DFT results

According to hybrid DFT (HSE06), tetragonal Cs2BrClF2 in #107 has a calculated smallest direct band-gap energy Eg,dir of 4.35 eV.
According to HSE06+D3, trigonal La2Bi3Te3I9 in #157 has a calculated smallest direct band-gap energy Eg,dir of 2.03 eV, a theoretical density of 6.04 g/cm^3 and an E_hull (compound itself excluded from the hull) of 63 meV atom⁻¹.
In experiments on ZrO2 (monoclinic, P21/c), the smallest direct gap is 5.3 eV (electron energy loss spectroscopy). At the hybrid DFT (HSE06) level, cubic ZrO2 in #215 shows a calculated smallest direct band-gap energy Eg,dir of 5.82 eV.
According to hybrid DFT (HSE06), hexagonal LuCl3 in #194 has a calculated smallest direct band-gap energy Eg,dir of 4.80 eV.
In the lab, Ag2Te (P21/c) shows a density of 8.32 g/cm³. According to hybrid DFT (HSE06), Ag2Te in Cmcm (no spin) has a calculated smallest direct band-gap energy Eg,dir of 1.21 eV and a theoretical density of 6.70 g/cm^3.
At the HSE06+D3 level, RbSrSb in Pnma shows a calculated smallest direct band-gap energy Eg,dir of 2.25 eV and a theoretical density of 4.17 g/cm^3.
At the HSE06+D3 level, trigonal Pd3P2S8 in #164 shows a calculated smallest direct band-gap energy Eg,dir of 2.83 eV, a theoretical density of 3.74 g/cm^3 and an E_hull (compound itself excluded from the hull) of -15 meV atom⁻¹.
In the lab, Sr2Mg(BO3)2 (C2/m) shows an optical gap of 7.21 eV (single crystal, UV cut-off edge in transmission). At the hybrid DFT (HSE06) level, monoclinic Sr2Mg(BO3)2 in #12 shows a calculated smallest direct band-gap energy Eg,dir of 6.52 eV.